DFT results

Task: estimate the SevenNet-0+D3(BJ) (machine-learned potential) result for magnesium zirconate [#140].
Answer: volume 12.7 Å^3/atom

Task: estimate the MACE-MPA-0 (machine-learned potential) result for GaInSe$_{2}$ [#123].
Answer: volume 24.1 Å^3/atom

Task: estimate the r2SCAN result for PdTa$_{5}$ [#123].
Answer: volume 17.5 Å^3/atom

Q: What does HSE06 give for Mg$_{3}$HgTe$_{4}$ [#25]?
A: The volume is 34.1 Å^3/atom.

Q: What does LDA give for HgMoIr2 [P4/mmm]?
A: The volume is 15.1 Å^3/atom.

Q: What does PBEsol give for PbSnGe$_{5}$Se$_{5}$Te$_{2}$ [#44]?
A: The volume is 24.9 Å^3/atom.

Q: What does PBEsol+U give for HoPdBi [F-43m]?
A: The volume is 25.2 Å^3/atom.

Q: What does PET-MAD-S 1.6 (machine-learned potential) give for Ta$_{5}$Ti [#11]?
A: The volume is 18.0 Å^3/atom.

Task: estimate the HISS result for B1 lead selenide.
Answer: volume 29.1 Å^3/atom
Experimentally, it has a volume of 28.45 Å³/atom (120 K, diffraction).

Task: estimate the PET-OMat-S+D3(BJ) (machine-learned potential) result for GaAl$_{4}$N$_{3}$As$_{2}$ [#1].
Answer: volume 14.5 Å^3/atom

Task: estimate the PBEsol result for Ca2BiAsO6 [Cmc21].
Answer: volume 14.6 Å^3/atom
Experiment gives it a volume of 14.75 Å³/atom (diffraction).

Task: estimate the PET-OMat-S (machine-learned potential) result for CrW$_{3}$B$_{4}$ [#44].
Answer: volume 10.0 Å^3/atom

Task: estimate the r2SCAN result for lanthanum diselenide [#14].
Answer: volume 26.3 Å^3/atom

Q: What does MACE-MPA-0 (machine-learned potential) give for TaMoVO$_{6}$ [#113] (remark: doubtful: it relaxed to a cell whose proportions differ from the given one's by over 8%)?
A: The volume is 11.8 Å^3/atom.

Task: estimate the r2SCAN result for AgYTe$_{2}$ [#113].
Answer: volume 29.9 Å^3/atom

Task: estimate the r2SCAN result for Pd2Au3In8 [Cmmm].
Answer: volume 21.8 Å^3/atom

Q: What does PET-OMat-S (machine-learned potential) give for NiAl$_{8}$MoTi$_{2}$ [#156]?
A: The volume is 15.2 Å^3/atom.

Q: What does MACE-MPA-0 (machine-learned potential) give for HgZn$_{3}$S$_{4}$ [#186]?
A: The volume is 21.8 Å^3/atom.

Task: estimate the PET-OMAD-S (machine-learned potential) result for In3Bi3Se3S5 [P1].
Answer: volume 27.7 Å^3/atom

Q: What does r2SCAN+D3(BJ) give for SnCu$_{2}$Cl$_{6}$ [#146]?
A: The volume is 22.9 Å^3/atom.

Task: estimate the PBEsol result for Ga$_{2}$AlIr$_{6}$Ca$_{6}$ [#71].
Answer: volume 20.0 Å^3/atom

Task: estimate the PBEsol result for TaVO$_{4}$ [#14].
Answer: volume 10.9 Å^3/atom

Q: What does r2SCAN give for Cd5ZnS4TeSe [Pm]?
A: The volume is 26.4 Å^3/atom.

Task: estimate the r2SCAN result for Ga$_{4}$InSb$_{5}$ [#44].
Answer: volume 30.0 Å^3/atom